## niobium phosphide in No. 62
PET-OMat-S (machine-learned potential) results
compression modulus: 183 GPa
measured: NbP (I41md): bulk modulus = 207 GPa (synchrotron XRD in a diamond anvil cell)